triclinic Cr4 Mg3 O24 P6 (space group No. 2) by r²SCAN+U => m<sub>e</sub>* at 3° from a 2.4 mₑ, conduction-band effective mass at 14° from [111] 12 mₑ
rhombohedral Se2 Ti1 (space group No. 166) by r²SCAN+rVV10 => ħω_p (intraband, unscreened) 1.79 eV, lowest of the three principal unscreened plasma energies 0.62 eV, energy of the lowest plasmon mode 6.83 eV, plasmonic quality factor −ε<sub>1</sub>/ε<sub>2</sub> at 633 nm 0.12, α<sub>s</sub> (opaque sample) 59 %, luminous transmittance of a 10 nm thick film 59 % [measured: Se2 Ti1 (P-3m1): plasma energy 0.992 eV (single crystal, in the basal plane, 300 K, Drude-Lorentz fit to infrared reflectance)]
tetragonal As1 Cd1 O1 Pr1 (space group No. 129) by DFT-r2SCAN => number of electrons in occupied 5d states per Pr atom 1.4, occupied Pr 5d band center relative to the valence band maximum -3.95 eV, number of electrons in occupied 4d states per Cd atom 10, occupied Cd 4d band center relative to the valence band maximum -9.09 eV, number of electrons in occupied 4s states per As atom 1.8, occupied As 4s band center relative to the valence band maximum -10.54 eV
orthorhombic Ca1 La5 Mg6 (space group No. 65) by DFT-r2SCAN => Ca 3d contribution to N(E<sub>F</sub>) in states per eV per Ca atom 0.72, La 5d contribution to N(E<sub>F</sub>) in states per eV per La atom 1.57, La 4f contribution to N(E<sub>F</sub>) in states per eV per La atom 0.14
Y<sub>3</sub>Fe<sub>2</sub>Al<sub>3</sub>O<sub>12</sub> garnet by r²SCAN+U => number of electrons in occupied 2p states per O atom 5.1, occupied O 2p band center relative to the valence band maximum -2.36 eV
rhombohedral Ga3 Ho1 (space group No. 166) by DFT-r2SCAN => nearest-neighbour spacing d(Ga–Ga) 2.65 Å, minimum Ho–Ga interatomic distance 2.93 Å
monoclinic K1 S4 Sr1 Ta1 (space group No. 11) by r²SCAN+rVV10 => mean atoms-in-molecules (AIM) charge on K 0.85 e, mean atoms-in-molecules (AIM) charge on Sr 1.56 e, mean atoms-in-molecules (AIM) charge on Ta 2.04 e, mean atoms-in-molecules (AIM) charge on S -1.11 e
tetragonal Ca2 Ir4 Ni1 P3 (space group No. 115) by DFT-r2SCAN => d ln μ/d ln V of the magnetic moment μ 2.12, bulk modulus 183 GPa